Computed values

WMoO₆, 2D form, +2% biaxial strain in its plane / DFT (r2SCAN) / calculated band gap 1.90 eV
orthorhombic In₃GaPSb₃ [Pmm2], +2.25% biaxial strain in the (001) plane / r2SCAN+D3(BJ)-ATM / calculated band gap 0.00 eV
Au₂Ga₂S₃Te, 2D form / DFT (PBE) / calculated band gap 0.00 eV
monoclinic V₂NbTa₂C₅ [Cm] / DFT (PBE) / calculated band gap 0.00 eV
HfVSe4 [P21/c] / DFT (r2SCAN) / calculated band gap 0.00 eV
orthorhombic ZrGeO₄ [Pmn2₁], +3% biaxial strain in the (100) plane / HSE06@PBE / calculated band gap 3.48 eV
rhombohedral BaSrNBr [R3m], +1.2% uniaxial strain along [0001] / LAK / calculated band gap 1.90 eV
ScBiSb2Te6, sheet, +1.5% biaxial strain in its plane / DFT-LDA / calculated band gap 0.76 eV
orthorhombic CuVSSe [Pmm2] / WC / calculated band gap 0.00 eV
w-AlN, +3.38% shear strain between [1-100] and [0001] / GW (G0W0 from PBE) / calculated band gap 5.59 eV; vs observed: unstrained AlN (P63mc): band gap = 6.28 eV
tetragonal SrSnZr₂O₆ [P4/mmm] / r2SCAN+rVV10 / calculated band gap 3.15 eV
rhombohedral GeSi₄ [R-3m] / DFT-LDA / calculated band gap 0.48 eV; vs observed: Si0.8Ge0.2 (alloy, amorphous): optical gap = 1.62 eV (film, hydrogenated (a-Si1-xGex:H), glow discharge)
BiRuAl2S6 [R3], at 5 GPa / DFT (PBE) / calculated band gap 0.00 eV
monoclinic Sc₂AlN₃ [C2/c], +1.5% biaxial strain in the (100) plane, other dimensions held / DFT (PBEsol) / calculated band gap 0.44 eV
WTiO4 [I-4m2], -1.5% biaxial strain in the (001) plane / PBEsol+U / calculated band gap 0.00 eV
tetragonal La₂CH₂ [I-4m2], at 2 GPa / hybrid DFT (HSE06) / calculated band gap 0.00 eV
cubic GaAl₃N₄ [P-43m] / hybrid DFT (HSE06) / calculated band gap 4.68 eV; vs observed: Al0.75Ga0.25N (alloy, wurtzite, P63mc): band gap = 5.25 eV (film, 300 K, deep-UV photoluminescence)
Na2Te [Fm-3m] / hybrid DFT (HSE06) / calculated band gap 2.80 eV
zinc-blende InSb / PBEsol+D3(BJ) / calculated band gap 0.00 eV; vs observed: band gap = 0.18 eV (cubic, 300 K)
monoclinic OsRuAs₄ [P2/m], +1.5% uniaxial strain along [001] / DFT (PBE) / calculated band gap 0.43 eV
trigonal Sb₄Al₂P₃As₃ [P3m1] / RPBE+D3(BJ) / calculated band gap 0.00 eV
PtP2 [C2/c], on the lattice of NiP2 / DFT (PBE) (remark: doubtful: the gap is so narrow that the bands may be crossed or inverted) / calculated band gap 0.08 eV
HfTiS2Se2, sheet, +1.5% uniaxial strain along a shortest lattice vector / DFT (r2SCAN) / calculated band gap 0.46 eV
orthorhombic Ag₄CuAuIn₂ [Pmm2] / DFT (PBEsol) / calculated band gap 0.00 eV